According to DFT (r2SCAN), BaVO3 [P2_1/m] (fixed SrVO3 cell) has a calculated bandgap energy of 0.63 eV. According to SOGGA, Pb3SnS2Se2 [Pmm2] (+1% uniaxial deformation along [100]) has a calculated bandgap energy of 0.00 eV. According to hybrid DFT (HSE06), AgCO3 [R-3c] ((0001) plane strained biaxially by +1%) has a calculated bandgap energy of 0.00 eV. As measured, unstrained Ta2O5 (phase not stated) has a band gap of 4.0 eV. At the hybrid DFT (HSE06) level, B-ditantalum pentoxide [C2/c] (-3% uniaxial deformation along [100]) shows a calculated bandgap energy of 4.87 eV. At the DFT (PBEsol) level, Co3RuNi4Si4 [Cm] shows a calculated bandgap energy of 0.00 eV. In the lab, unstrained CdTe (F-43m) shows a band gap of 1.51 eV (single crystal, 300 K, optical absorption). At the hybrid DFT (HSE06) level, rock salt cadmium(II) telluride [Fm-3m] (+1.5% (111) biaxial strain, out-of-plane dimension fixed) shows a calculated bandgap energy of 0.00 eV. At the DFT (PBEsol) level, NiCo5Al4 [P4/mmm] (at p = 5 GPa) shows a calculated bandgap energy of 0.00 eV. At the LDA (VWN) level, Fe4CoGa5 [P4/mmm] shows a calculated bandgap energy of 0.00 eV. According to hybrid DFT (HSE06), La3Te4 [R-3m] (fixed La3Se4 cell) has a calculated bandgap energy of 0.00 eV. At the DFT (r2SCAN) level, BiNi2GaO6 [R3] shows a calculated bandgap energy of 0.22 eV. At the WC level, AuPb [P2_1/m] shows a calculated bandgap energy of 0.00 eV. At the r²SCAN+D3(BJ) level, C20H17ClN2O4 [P1] shows a calculated bandgap energy of 3.39 eV. At the TPSS level, Ta2Se3 [P2_1/m] (+0.5% uniaxial deformation along [100]) shows a calculated bandgap energy of 0.00 eV. According to DFT (r2SCAN), Cs2K3AuO2Te [P-4m2] (fixed K3Rb2AuO2Te cell) has a calculated bandgap energy of 1.50 eV. According to SCAN, ZrAgGe2 [P4/nmm] has a calculated bandgap energy of 0.00 eV. At the DFT (LDA) level, CoNi2In [P4/mmm] shows a calculated bandgap energy of 0.00 eV.